According to DFT-PBEsol, GaAlInScN4 in Imma (+1.6% biaxial strain in the (010) plane) has an average volume per atom of 10.6 A^3/atom.

According to DFT-PBEsol, BaPd2CS in P4mm has an average volume per atom of 17.8 A^3/atom.

At the DFT-PBEsol level, HfZrTiGeO8 in I-4 shows an average volume per atom of 10.4 A^3/atom.

At the vdW-DF-cx level, γ-MgH2 (-1% biaxial strain in the (001) plane) shows an average volume per atom of 10.0 A^3/atom. Experiment gives unstrained MgH2 (P42/mnm) a volume of 10.27 Å³/atom (diffraction).

According to MACE-MPA-0 (machine-learned potential), Mo2Ta in Fmmm (-0.75% biaxial strain in the (001) plane) has an average volume per atom of 16.4 A^3/atom.

According to DFT (r2SCAN), ordered Hf0.25Zr0.75Se2 in C2/m has an average volume per atom of 26.1 A^3/atom.

According to rev-vdW-DF2, SnGe4STe4 in R3m has an average volume per atom of 27.1 A^3/atom.

According to GFN1-xTB (tight binding), zinc-blende BP in F-43m (-1.5% biaxial strain in the (001) plane) has an average volume per atom of 11.7 A^3/atom. As measured, unstrained BP (F-43m) has a volume of 11.77 Å³/atom (diffraction).

At the SevenNet-0 (machine-learned potential) level, SiGe in Cm (+0.8% uniaxial strain along [010]) shows an average volume per atom of 22.0 A^3/atom.

At the DFT-PBE level, ordered Zr0.5Ti0.5O2 in Cmmm (-1.6% biaxial strain in the (100) plane) shows an average volume per atom of 11.6 A^3/atom.

At the PBEsol+D3(BJ) level, Ga4Se3S in P3m1 shows an average volume per atom of 22.5 A^3/atom.

At the PBE+D3(BJ) level, VSnSe2S2 in P3m1 (-3% uniaxial strain along [1-100]) shows an average volume per atom of 20.8 A^3/atom.

At the SevenNet-l3i5 (machine-learned potential) level, ordered In0.5Ga0.5Te in P4/mmm shows an average volume per atom of 29.1 A^3/atom.

According to DFT (LDA), laurionite (HPbOCl) has an average volume per atom of 16.1 A^3/atom. In the lab, HPbOCl (Pnma) shows a volume of 17.33 Å³/atom (diffraction).

According to PET-OMAD-S (machine-learned potential), LaAgSb2 in P4/nmm (+1.2% biaxial strain in the (100) plane) has an average volume per atom of 25.8 A^3/atom.

According to SevenNet-0 (machine-learned potential), tetragonal perovskite TiBaO3 (-3% biaxial strain in the (100) plane) has an average volume per atom of 13.1 A^3/atom. In the lab, unstrained TiBaO3 (P4mm) shows a volume of 12.81 Å³/atom (298 K, diffraction).

At the SevenNet-l3i5 (machine-learned potential) level, CuInO3 in R3m (-0.8% uniaxial strain along [0001]) shows an average volume per atom of 11.7 A^3/atom.

At the PET-OMAD-S (machine-learned potential) level, Bi3Ga2In in I-4m2 shows an average volume per atom of 33.7 A^3/atom.

At the PET-OMAD-S (machine-learned potential) level, Sc3YB2N6 in Cm shows an average volume per atom of 14.5 A^3/atom.

According to DFT-PBE, In9Co2K in P6/mmm has an average volume per atom of 24.4 A^3/atom. In the lab, it shows a volume of 23.63 Å³/atom (293 K, diffraction).

At the DFT (r2SCAN) level, SnHfO4 in P4/mmm (at 12 GPa) shows an average volume per atom of 10.3 A^3/atom.

At the DFT-PBEsol level, Ru3PrB2 in P6/mmm (-1% biaxial strain in the (0001) plane) shows an average volume per atom of 12.6 A^3/atom. In experiments on unstrained Ru3PrB2 (P6/mmm), the volume is 13.32 Å³/atom (diffraction).

At the DFT (r2SCAN) level, Re2NbHf in C2/m shows an average volume per atom of 16.6 A^3/atom.

According to DFT-PBEsol, AlGa2InO6 in Cm has an average volume per atom of 11.2 A^3/atom.

At the r2SCAN+rVV10 level, Pb3S2Te in I4/mmm shows an average volume per atom of 29.1 A^3/atom.

According to PBE+D3(BJ), ZrHf2S5Se in P3m1 (+0.75% biaxial strain in the (0001) plane) has an average volume per atom of 22.3 A^3/atom.

At the DFT-PBE level, CoAg in R-3m shows an average volume per atom of 14.7 A^3/atom.

At the SevenNet-l3i5 (machine-learned potential) level, Ge5Sn in P2/m shows an average volume per atom of 25.5 A^3/atom.

At the AM05+U level, Ge3TiO8 in Cmmm (remark: doubtful: it relaxed to a cell whose proportions differ from the given one's by over 8%) shows an average volume per atom of 9.6 A^3/atom.

At the CHGNet 0.3.0 (machine-learned potential) level, MoNBr in Cmmm (at 6 GPa) (remark: doubtful: it relaxed to a cell whose proportions differ from the given one's by over 8%) shows an average volume per atom of 16.8 A^3/atom.

At the DFT-PBE level, Ni2MoTiSi4 in P2/m shows an average volume per atom of 13.4 A^3/atom.

According to PET-OMat-S (machine-learned potential), ordered In0.5Al0.5N in Pna2_1 has an average volume per atom of 13.1 A^3/atom.